DFT results

Q: What does DFT-PBE give for L12 PdFe<sub>3</sub> (spins antiparallel between neighbouring (111) planes)?
A: The average volume per atom is 13 A^3/atom.
In experiments on PdFe3 (Pm-3m), the volume is 13.91 Å³/atom (diffraction).

Q: What does DFT (LDA) give for HfZr<sub>3</sub>Si<sub>4</sub> in Pm, no. 6?
A: The ΔE<sub>f</sub> is -1.0 eV/atom.

Q: What does DFT-PBEsol give for ScInYGaN4 in P2/m (-1.6% uniaxial strain along [100])?
A: The energy relative to the unstrained structure is 2.929 meV atom⁻¹ and the applied uniaxial stress (σ > 0 for tension) is -4.646 GPa.

Task: estimate the r2SCAN+rVV10 result for InGa<sub>7</sub>Se<sub>8</sub> in P3m1, no. 156 (remark: doubtful: it includes the strain energy of another functional's geometry).
Answer: ΔE<sub>f</sub> -0.7 eV/atom

Q: What does DFT-r2SCAN give for Ti<sub>2</sub>SeS in Imm2, no. 44?
A: The theoretical band gap E<sub>g</sub> is 0.0 eV.

Task: estimate the DFT-PBE result for MnTaN<sub>2</sub> in P-6m2, no. 187 (remark: not the ground state).
Answer: total magnetic moment per atom 0.6 μ_B/atom

Q: What does GFN1-xTB (tight binding) give for β-tin elemental silicon in I4<sub>1</sub>/amd, no. 141?
A: The frequency of the lowest Γ-point optical mode (negative values denote imaginary frequencies) is 132.6 cm^-1.

Q: What does PBE+U give for EuRhGa in Pnma, no. 62?
A: The maximum spin magnetic moment on a single atom is 6.730 μ_B.

Task: estimate the DFT-PBEsol result for wurtzite gallium monoarsenide ([0001] axis strained uniaxially by +0.75%) (remark: without LO-TO splitting).
Answer: maximum zone-center phonon frequency (no LO-TO splitting) 268 cm^-1
As measured, GaAs (P63mc) has a highest zone-centre phonon of 267 cm⁻¹ (nanostructure, Raman scattering at room temperature).

Q: What does MACE-MPA-0 (machine-learned potential) give for BiRuO<sub>3</sub> in R3c, no. 161 (biaxially strained by +0.8% in the (0001) plane)?
A: The average volume per atom is 13 A^3/atom.

Task: estimate the DFT-PBEsol result for Rb<sub>2</sub>TaCl<sub>6</sub> in Fm-3m, no. 225.
Answer: frequency of the lowest Γ-point optical mode (negative values denote imaginary frequencies) 51.72 cm^-1

Q: What does GFN1-xTB (tight binding) give for anti-rutile dititanium nitride ([100] axis strained uniaxially by +1.5%)?
A: The energy relative to the unstrained structure is -81.56 meV atom⁻¹ and the applied uniaxial stress (σ > 0 for tension) is -8.405 GPa.